{"compound": "orthorhombic WAlO4", "space_group": "Cmmm, orthorhombic", "system": "ε_[001] = -1.5%, uniaxial", "method": "r2SCAN", "unit-cell edge length a [Å]": 6.346, "lattice constant b [Å]": 6.675, "unit cell dimension c [Å]": 2.785, "theoretical density [g/cm3]": 7.737, "mean nearest-neighbour distance [Å]": 1.893, "shortest bond length from O to its first coordination sphere [Å]": 1.882, "experimental value": "unstrained WAlO4 (C2/m): density 7.69 g/cm³ (single crystal)"}
{"compound": "orthorhombic NbW3", "space_group": "Immm, orthorhombic", "system": "pressurized to 6 GPa", "method": "r2SCAN", "unit-cell edge length a [Å]": 3.172, "lattice constant b [Å]": 4.490, "unit cell dimension c [Å]": 8.990, "theoretical density [g/cm3]": 16.72, "mean nearest-neighbour distance [Å]": 2.736, "shortest bond length from W to its first coordination sphere [Å]": 2.732}
{"compound": "tetragonal AgBiOSe", "space_group": "P4/nmm, tetragonal", "system": "(110) in-plane biaxial strain of +3%", "method": "HSE06", "unit-cell edge length a [Å]": 4.020, "unit cell dimension c [Å]": 9.797, "theoretical density [g/cm3]": 8.648, "mean nearest-neighbour distance [Å]": 2.571, "shortest bond length from Bi to its first coordination sphere [Å]": 2.353, "distance from Bi to its farthest first-shell neighbor [Å]": 2.353}
{"compound": "AlB5N6", "space_group": "P3m1", "method": "r2SCAN", "unit-cell edge length a [Å]": 2.645, "unit cell dimension c [Å]": 13.14, "theoretical density [g/cm3]": 3.442, "mean nearest-neighbour distance [Å]": 1.576, "shortest bond length from B to its first coordination sphere [Å]": 1.529, "distance from B to its farthest first-shell neighbor [Å]": 1.618}
{"compound": "orthorhombic PdSb2", "space_group": "Pnnm, orthorhombic", "method": "r2SCAN", "unit-cell edge length a [Å]": 5.357, "lattice constant b [Å]": 6.580, "unit cell dimension c [Å]": 4.073, "theoretical density [g/cm3]": 8.094, "mean nearest-neighbour distance [Å]": 2.662, "experimental value": "PdSb2 (pyrite, Pa-3): density 8.625 g/cm³ (298 K)"}
{"compound": "orthorhombic BaCu3O4", "space_group": "Cmmm, orthorhombic", "system": "ε_[001] = +4.5%, uniaxial", "method": "r2SCAN", "unit-cell edge length a [Å]": 5.489, "lattice constant b [Å]": 10.93, "unit cell dimension c [Å]": 4.132, "theoretical density [g/cm3]": 5.249, "mean nearest-neighbour distance [Å]": 2.037, "shortest bond length from Cu to its first coordination sphere [Å]": 1.917, "experimental value": "BaCu3O4 (Cmmm): a = 5.5, b = 10.98, c = 3.92 Å (diffraction, on the paper's own axes)"}
{"compound": "triclinic CsSnGaF6", "space_group": "P1, triclinic", "system": "ε_[001] = -1.2%, uniaxial", "method": "PBEsol", "unit-cell edge length a [Å]": 5.664, "lattice constant b [Å]": 5.701, "unit cell dimension c [Å]": 5.742, "theoretical density [g/cm3]": 4.417, "distance from F to its farthest first-shell neighbor [Å]": 2.208, "average lateral strain [%]": 0.225}
{"compound": "tetragonal Al2BAs3", "space_group": "I-4m2, tetragonal", "method": "r2SCAN", "unit-cell edge length a [Å]": 3.776, "unit cell dimension c [Å]": 16.59, "theoretical density [g/cm3]": 4.066, "mean nearest-neighbour distance [Å]": 2.306, "shortest bond length from As to its first coordination sphere [Å]": 2.206, "distance from As to its farthest first-shell neighbor [Å]": 2.420}
{"compound": "orthorhombic Nb2VCN2", "space_group": "Amm2, orthorhombic", "method": "r2SCAN", "unit-cell edge length a [Å]": 2.796, "lattice constant b [Å]": 2.930, "unit cell dimension c [Å]": 15.14, "theoretical density [g/cm3]": 7.412, "mean nearest-neighbour distance [Å]": 2.170, "average distance between V and its 6 nearest neighbours [Å]": 2.144}
{"compound": "rhombohedral MgCN2", "space_group": "R-3m, rhombohedral", "method": "HSE06", "unit-cell edge length a [Å]": 3.270, "unit cell dimension c [Å]": 14.10, "theoretical density [g/cm3]": 2.454, "mean nearest-neighbour distance [Å]": 1.466, "experimental value": "a = 3.273, c = 14.128 Å (powder X-ray diffraction)"}
{"compound": "rhombohedral Li2NbBiO6", "space_group": "R-3, rhombohedral", "method": "HSE06", "unit-cell edge length a [Å]": 5.190, "unit cell dimension c [Å]": 14.18, "theoretical density [g/cm3]": 6.202, "mean nearest-neighbour distance [Å]": 1.967}
{"compound": "Al3AsSb2", "space_group": "I-4m2", "system": "+1.5% uniaxial strain along [001]", "method": "r2SCAN", "unit-cell edge length a [Å]": 4.236, "unit cell dimension c [Å]": 18.29, "theoretical density [g/cm3]": 4.040, "mean nearest-neighbour distance [Å]": 2.589, "shortest bond length from Sb to its first coordination sphere [Å]": 2.655, "distance from Sb to its farthest first-shell neighbor [Å]": 2.655}
{"compound": "LaMo2Si2C", "space_group": "P4/mmm", "system": "+1.6% uniaxial strain along [110]", "method": "r2SCAN", "unit-cell edge length a [Å]": 4.256, "unit cell dimension c [Å]": 5.467, "theoretical density [g/cm3]": 6.691, "mean nearest-neighbour distance [Å]": 2.343, "shortest bond length from La to its first coordination sphere [Å]": 2.733, "distance from La to its farthest first-shell neighbor [Å]": 2.733}
{"compound": "SrRu2GeAs", "space_group": "I4mm", "system": "+3% biaxial strain in the (001) plane", "method": "r2SCAN", "unit-cell edge length a [Å]": 4.380, "unit cell dimension c [Å]": 10.35, "theoretical density [g/cm3]": 7.315, "mean nearest-neighbour distance [Å]": 2.637, "shortest bond length from As to its first coordination sphere [Å]": 2.449, "distance from As to its farthest first-shell neighbor [Å]": 2.449}
{"compound": "rhombohedral ordered CdS0.8Se0.2", "space_group": "R3m, rhombohedral", "method": "HSE06", "unit-cell edge length a [Å]": 4.196, "unit cell dimension c [Å]": 51.46, "theoretical density [g/cm3]": 4.883, "mean nearest-neighbour distance [Å]": 2.557, "shortest bond length from S to its first coordination sphere [Å]": 2.544, "distance from S to its farthest first-shell neighbor [Å]": 2.559}
{"compound": "HfTiN2O", "space_group": "I4mm", "method": "r2SCAN", "unit-cell edge length a [Å]": 3.882, "unit cell dimension c [Å]": 10.40, "theoretical density [g/cm3]": 5.726, "mean nearest-neighbour distance [Å]": 1.926, "shortest bond length from O to its first coordination sphere [Å]": 1.783, "distance from O to its farthest first-shell neighbor [Å]": 1.967}
{"compound": "9R-BaRuO3", "space_group": "R-3m, rhombohedral", "method": "r2SCAN", "unit-cell edge length a [Å]": 5.752, "unit cell dimension c [Å]": 21.55, "theoretical density [g/cm3]": 6.934, "mean nearest-neighbour distance [Å]": 2.166, "shortest bond length from Ru to its first coordination sphere [Å]": 1.976, "distance from Ru to its farthest first-shell neighbor [Å]": 2.002, "experimental value": "a = 5.755, c = 21.621 Å (diffraction)"}
{"compound": "tetragonal LaIr2B2N", "space_group": "I4/mmm, tetragonal", "system": "ε_[001] = +0.8%, uniaxial", "method": "r2SCAN", "unit-cell edge length a [Å]": 3.882, "unit cell dimension c [Å]": 10.21, "theoretical density [g/cm3]": 12.06, "mean nearest-neighbour distance [Å]": 1.939, "shortest bond length from N to its first coordination sphere [Å]": 1.485, "distance from N to its farthest first-shell neighbor [Å]": 1.485}
{"compound": "orthorhombic HfTiCSi", "space_group": "Pmn21, orthorhombic", "method": "PBEsol", "unit-cell edge length a [Å]": 3.042, "lattice constant b [Å]": 6.955, "unit cell dimension c [Å]": 5.100, "theoretical density [g/cm3]": 8.202, "mean nearest-neighbour distance [Å]": 2.220}
{"compound": "tetragonal NaAg4Br5", "space_group": "I4/mmm, tetragonal", "method": "HSE06", "unit-cell edge length a [Å]": 4.143, "unit cell dimension c [Å]": 29.25, "theoretical density [g/cm3]": 5.649, "mean nearest-neighbour distance [Å]": 2.905, "shortest bond length from Ag to its first coordination sphere [Å]": 2.890, "distance from Ag to its farthest first-shell neighbor [Å]": 2.937}
{"compound": "trigonal Mg2ZnAs2", "space_group": "P3m1, trigonal", "method": "r2SCAN", "unit-cell edge length a [Å]": 4.137, "unit cell dimension c [Å]": 6.732, "theoretical density [g/cm3]": 4.390, "mean nearest-neighbour distance [Å]": 2.607, "shortest bond length from Zn to its first coordination sphere [Å]": 2.541, "distance from Zn to its farthest first-shell neighbor [Å]": 2.975}
{"compound": "SrGaSi", "space_group": "P-6m2", "method": "r2SCAN", "unit-cell edge length a [Å]": 4.179, "unit cell dimension c [Å]": 4.735, "theoretical density [g/cm3]": 4.300, "mean nearest-neighbour distance [Å]": 2.735}
{"compound": "AlB2-type ScB2", "space_group": "P6/mmm", "method": "r2SCAN", "unit-cell edge length a [Å]": 3.142, "unit cell dimension c [Å]": 3.527, "theoretical density [g/cm3]": 3.666, "mean nearest-neighbour distance [Å]": 2.053, "average distance between Sc and its 12 nearest neighbours [Å]": 2.530, "experimental value": "a = 3.146, c = 3.518 Å (hexagonal), density 3.67 g/cm³ (AlB2 type, 298 K)"}
{"compound": "tetragonal PtSO4", "space_group": "I-4, tetragonal", "method": "r2SCAN", "unit-cell edge length a [Å]": 6.001, "unit cell dimension c [Å]": 4.067, "theoretical density [g/cm3]": 6.601, "mean nearest-neighbour distance [Å]": 1.573}